crystal	space group	system	measured	functional	volume per atom [Å^3/atom]
In₂Ga₂NAs₃	P3m1, #156	-	-	PET-OMat-S (machine-learned potential)	24
Ni3Al2Bi	P-6m2	-	-	r2SCAN	16
HgMg₃S₂Te₂	P3m1, #156	-	-	MACE-MPA-0 (machine-learned potential)	29
VFe₃	Pm-3m, #221	+0.5% uniaxial deformation along [111]	-	CHGNet 0.3.0 (machine-learned potential)	11
MgThI₆	P-31m, #162	-	-	SevenNet-l3i5+D3(BJ) (machine-learned potential)	41
Ti₂Al	P6₃/mmc, #194	-	-	LDA	16
Sc5AgS8	F-43m	-	-	PET-OMAD-S+D3(BJ) (machine-learned potential)	21
alpha-Ti	P6₃/mmc, #194	-	volume 17.66 Å³/atom (diffraction)	HSE06	17